DFT results

HSEsol gives spinel magnesium indate a calculated Eg of 3.44 eV. HSE06@PBE predicts that BaH2GeO4 (I-42d) has a calculated Eg of 6.14 eV. DFT (PBEsol) predicts that a (110)-oriented surface of B1 sodium bromide (10.5 Å thick) has a calculated Eg of 3.62 eV. Experiment gives bulk NaBr (NaCl structure, Fm-3m) a band gap of 7.5 eV. DFT (PBE) predicts that a (100)-oriented surface of t-hafnium(IV) oxide (7.2 Å thick) has a calculated Eg of 3.83 eV. Measurements on bulk HfO2 (phase not stated) find a band gap of 5.78 eV. DFT (PBE) gives a (0001)-oriented surface of ilmenite-type zinc tin trioxide (19.1 Å thick) a calculated Eg of 1.55 eV. Measurements on bulk ZnSnO3 (R-3) find an optical gap of 3.7 eV (at an unstated temperature, by optical absorption). PBE0@PBE gives Cs2ClI (R-3m) a calculated Eg of 5.96 eV. BLYP predicts that a (101̄0)-oriented surface of hcp palladium (14.4 Å thick) (remark: doubtful) has a calculated Eg of 0.00 eV. Experiment gives bulk Pd (Fm-3m) a band gap of 0 eV (a metal, no gap). r2SCAN+rVV10 gives a free-standing 2D crystal of rhombohedral SnSb₂Te₄ (R3̄m, no. 166) (number of layers: 1) a calculated Eg of 0.78 eV.